{"formula": "monoclinic VO2F", "sg": "C2/c", "xc": "r2SCAN+U+rVV10", "theoretical direct gap E_g^dir [eV]": 2.48}
{"formula": "trigonal Li3Sr2AgTe4", "sg": "P-3m1", "xc": "HSE06 hybrid DFT", "theoretical direct gap E_g^dir [eV]": 2.62, "theoretical band-gap energy (incl. SOC) [eV]": 2.34}
{"formula": "monoclinic Sr6Zr3O10S2", "sg": "P21/c", "xc": "HSE06 hybrid DFT", "theoretical direct gap E_g^dir [eV]": 3.90}
{"formula": "BP", "sg": "P63mc", "xc": "HSE06 hybrid DFT", "theoretical direct gap E_g^dir [eV]": 4.01, "expt.": "BP (F-43m): smallest direct gap 4.25 eV (film, photo- and electroreflectance)"}
{"formula": "rhombohedral SrTa2O6", "sg": "R32", "xc": "HSE06 hybrid DFT", "theoretical direct gap E_g^dir [eV]": 3.63, "density ρ [g/cm^3]": 7.39, "E_compound − E_competing phases [meV/atom]": 64, "expt.": "SrTa2O6 (orthorhombic, Pnma): band gap 4.4 eV"}
{"formula": "tetragonal CsBa3HfTa2O9(BO3)", "sg": "P4bm", "xc": "HSE06 hybrid DFT", "theoretical direct gap E_g^dir [eV]": 3.05}
{"formula": "monoclinic Tl2Ti2O5", "sg": "C2/m", "xc": "HSE06 hybrid DFT", "theoretical direct gap E_g^dir [eV]": 3.37, "theoretical band-gap energy (incl. SOC) [eV]": 3.23}
{"formula": "orthorhombic K3Sr2Ca2Bi3F20", "sg": "Cmm2", "xc": "HSE06 hybrid DFT", "theoretical direct gap E_g^dir [eV]": 6.26}
{"formula": "tetragonal LiInHf2S6", "sg": "I41/amd", "xc": "HSE06 hybrid DFT", "theoretical direct gap E_g^dir [eV]": 2.32}
{"formula": "orthorhombic LaYO3", "sg": "Pnma", "xc": "HSE06 hybrid DFT", "theoretical direct gap E_g^dir [eV]": 3.92, "theoretical band-gap energy (incl. SOC) [eV]": 3.91, "density ρ [g/cm^3]": 6.46, "E_compound − E_competing phases [meV/atom]": 115}
{"formula": "monazite LaPO4", "xc": "HSE06 hybrid DFT", "theoretical direct gap E_g^dir [eV]": 7.61, "expt.": "band gap 8.7 eV"}
{"formula": "hexagonal BeCO3", "sg": "P63/m", "xc": "r2SCAN+rVV10", "theoretical direct gap E_g^dir [eV]": 5.55}
{"formula": "monoclinic BiCu2SbS4", "sg": "P21/m", "xc": "HSE06 hybrid DFT", "theoretical direct gap E_g^dir [eV]": 1.62}
{"formula": "orthorhombic BaLuHO2", "sg": "Imma", "xc": "r2SCAN meta-GGA", "theoretical direct gap E_g^dir [eV]": 3.59}
{"formula": "triclinic Li2SrCaGa2N4", "sg": "P-1", "xc": "PBE0", "theoretical direct gap E_g^dir [eV]": 3.95, "theoretical band-gap energy (incl. SOC) [eV]": 3.94, "density ρ [g/cm^3]": 4.53, "E_compound − E_competing phases [meV/atom]": 15}
{"formula": "tetragonal TlAuTe2", "sg": "P4/mbm", "xc": "HSE06 hybrid DFT", "theoretical direct gap E_g^dir [eV]": 0.98, "theoretical band-gap energy (incl. SOC) [eV]": 0.15, "density ρ [g/cm^3]": 8.13, "E_compound − E_competing phases [meV/atom]": -4}